CsNdS2 (R-3m): theory against experiment

### Lattice constant a
| source | value | notes |
|---|---|---|
| DFT-PBEsol | 4.163 Å | calculated |
| lab | 4.19 Å | - |

### Lattice constant c
| source | value | notes |
|---|---|---|
| DFT-PBEsol | 23.73 Å | calculated |
| lab | 23.926 Å | - |